Simulation summary

[DFT-LDA] Ge2Pb5Si3 [R3m], on the lattice of Sn5Ge2Si3: calculated bandgap = 0.00 eV
[r2SCAN meta-GGA] Au7Co [Fm-3m] (remark: not the ground state; without LO-TO splitting): highest optical phonon frequency at Γ = 157 cm^-1
[DFT-LDA] GeO2 (germanium oxide) [Pna2_1], +1% uniaxial strain along [100]: strain energy E_s = 0.045 meV/atom, uniaxial stress (tension positive) = 0.350 GPa
[r2SCAN meta-GGA] MgGeN2 (magnesium germanium nitride) [R-3m], +3% biaxial strain in the (10-10) plane: calculated minimum vertical band gap = 3.147 eV; vs measured: MgGeN2 (Pna21): band gap = 4.28 eV (film, optical transmittance)